First-principles data

Crystal & Space group & Case & Functional & Mean atomic volume [Å^3/atom] & expt. \\
\hline
CsCl-type KBr & - & - & PBEsol & 30 & KBr (Fm-3m): volume 35.94 Å³/atom (diffraction) \\
pyrite-type OsS$_{2}$ & - & - & PBE & 15 & volume 14.79 Å³/atom (diffraction) \\
VRuSi & F-43m & - & PBEsol & 15 & - \\
zinc-blende AlAs & F$\bar{4}$3m & - & GFN1-xTB (tight binding) & 22 & volume 22.67 Å³/atom (diffraction) \\
zinc-blende GaAs & F-43m & +2.4% uniaxial strain along [110] & PET-OMat-S (machine-learned potential) & 24 & unstrained GaAs (F-43m): volume 22.59 Å³/atom (diffraction) \\
AlBaGe & P$\bar{6}$m2 & - & PBE & 29 & - \\
cubic perovskite CsCaF3 & Pm-3m & - & PBE+D3(BJ) & 19 & - \\
rock-salt KF & - & P = 10 GPa & PBEsol & 15 & KF (Fm-3m) at ambient pressure: volume 19.11 Å³/atom (diffraction) \\
hexagonal La$_{2}$O$_{2}$S & P$\bar{3}$m1 & - & SevenNet-l3i5 (machine-learned potential) & 20 & volume 19.70 Å³/atom (diffraction) \\
L12 In$_{3}$Y & - & (001) biaxial strain, ε = +1% & PET-MAD-S 1.6 (machine-learned potential) & 25 & unstrained In3Y (Pm-3m): volume 24.33 Å³/atom (diffraction) \\
rock-salt NaF & Fm$\bar{3}$m & P = 1.5 GPa & PBEsol & 12 & NaF (Fm-3m) at ambient pressure: volume 12.49 Å³/atom (341 K, diffraction) \\
orthorhombic SiS2 & Ibam & - & PBEsol+D3 & 23 & volume 24.96 Å³/atom (diffraction) \\
Zn$_{2}$AgAu & Fm$\bar{3}$m & - & PET-OMAD-S (machine-learned potential) & 15 & volume 15.60 Å³/atom (diffraction) \\
ZnO & F-43m & +2.4% uniaxial strain along [110] & r2SCAN & 12 & unstrained ZnO (P63mc): volume 11.90 Å³/atom (293 K, diffraction) \\
Pd$_{2}$Ti & I4/mmm & - & PBE & 16 & - \\
HgBeS$_{2}$ & P$\bar{4}$m2 & - & PET-OMAD-S (machine-learned potential) & 19 & - \\
antifluorite Rb2S & Fm-3m & - & WC & 38 & volume 37.31 Å³/atom (diffraction) \\
AlBNP & P3m1 & ε_[11$\bar{2}$0] = -1%, uniaxial & LDA & 11 & - \\
Ga$_{4}$NAs$_{3}$ & P$\bar{4}$3m & - & PBEsol & 19 & - \\
ordered Zn$_{0.25}$Cd$_{0.75}$Se & Cm & - & PBEsol & 27 & - \\
Li & Fm$\bar{3}$m & - & LDA & 19 & volume 21.35 Å³/atom (diffraction) \\
zinc-blende CdS & F$\bar{4}$3m & - & PBEsol & 25 & volume 24.81 Å³/atom (diffraction) \\
GeSi3 & P-4m2 & -0.8% biaxial strain in the (001) plane & PBEsol & 20 & - \\
kotulskite (PdTe) & - & - & PET-OMAD-S (machine-learned potential) & 21 & volume 21.17 Å³/atom (diffraction) \\